Simulation summary

Crystal; Space group; Case; Theory; Result; measured
LiAl3P2S2; F-43m; -; DFT-r2SCAN; formation energy -0.96 eV atom⁻¹; -
strontium aluminum tantalum oxide SrAlTaO5; C2/c; -; DD-r2SCANH with spin-orbit coupling; calculated band gap E_g 6.82 eV; -
Sc-Ir-In compound Sc4Ir5In; R-3m; -; DFT-PBE; volume per atom 16.8 Å3/atom; -
BaTiO3; C2221; -; r2SCAN+rVV10; formation energy -3.45 eV atom⁻¹; BaTiO3 (P4mm): formation enthalpy = -394.8 kcal/mol
sodium lutetium sulfide NaLuS2; R-3m; -; DFT-PBE; bulk modulus B 48 GPa; -
Sr3SbO; Pm-3m; -; DFT-PBE; calculated band gap E_g 0.00 eV; -
nickel phosphide NiP; Pbca; -; DFT-r2SCAN; "theoretical density 5.96 g/cm³; decomposition energy (negative if stable) 17 meV/atom; E_coh 4.49 eV atom⁻¹; Fermi-level density of states 0.29 per eV per atom"; -
Sc-Fe-Ga compound ScFe2Ga; Fm-3m; nonmagnetic calculation; DFT-r2SCAN; "theoretical density 7.19 g/cm³; E_coh 3.84 eV atom⁻¹; Fermi-level density of states 2.236 per eV per atom"; -
Na4TeO5; I4; start: HSE06; derived from G0W0@HSE06; E_g(G0W0) − E_g(HSE06) 1.65 eV; -
SrSO4; I4_1/amd; -; DFT-r2SCAN; net magnetization 0.00 Bohr magnetons per atom; -
pyrochlore Hf2Lu2O7; Fd-3m; -; r2SCANh; "calculated smallest direct band-gap energy E_g,dir 4.07 eV; calculated electronic band gap E_g with SOC included 4.00 eV; theoretical density 9.80 g/cm³; decomposition energy (negative if stable) 84 meV/atom"; Hf2Lu2O7 (disordered fluorite, Fm-3m): density = 9.4 g/cm³ (approximate value)
YOCl; R-3m; -; vdW-DF3-opt2; formation energy -3.36 eV atom⁻¹; YOCl (P4/nmm): formation enthalpy = -1005 kJ/mol (powder, 298 K, solution calorimetry in 4 N HCl)
Ca5TeSe4; I4/mmm; -; vdW-DF-cx; formation energy -2.00 eV atom⁻¹; -
Cs3AgCoO4; C2/m; -; DFT-r2SCAN; "theoretical density 4.40 g/cm³; E_coh 3.56 eV atom⁻¹"; -
magnesium iron fluoride MgFe2F6; Cmmm; -; r2SCAN+U; theoretical density 3.91 g/cm³; -
LaAlGe; P42mc; -; DFT-r2SCAN; net magnetization 0.00 Bohr magnetons per atom; -
Sr3Mn2O8; Imm2; -; r2SCAN+U; "theoretical density 4.50 g/cm³; decomposition energy (negative if stable) 93 meV/atom"; -
BeCN2; Pnma; -; DFT-r2SCAN; "theoretical density 2.15 g/cm³; decomposition energy (negative if stable) 8 meV/atom; E_coh 5.83 eV atom⁻¹"; -
sodium nickel platinum oxide Na3Ni3PtO8; P-1; -; r2SCAN+U; "theoretical density 5.80 g/cm³; decomposition energy (negative if stable) -4 meV/atom; Fermi-level density of states 0.05 per eV per atom"; -
BAsO4; C222_1; -; DFT-HSE06; volume per atom 11.3 Å3/atom; BAsO4 (P3121): volume = 10.25 Å³/atom (diffraction)
Sr-Ir-Cu compound SrIr3Cu2; P6/mmm; -; DFT-r2SCAN; formation energy -0.13 eV atom⁻¹; -
matlockite-type BaClF; P4/nmm; -; AFQMC on the volume (against r2SCAN+rVV10); relative AFQMC correction to the equilibrium volume 0.0 %; -
LiMn3O4; Immm; -; DFT-r2SCAN; volume per atom 9.8 Å3/atom; -
high-temperature cubic KClO4; -; -; DFT-r2SCAN; "theoretical density 2.22 g/cm³; decomposition energy (negative if stable) 86 meV/atom; E_coh 2.93 eV atom⁻¹"; density = 2.177 g/cm³ (cubic, 613 K, X-ray density, X-ray powder diffraction)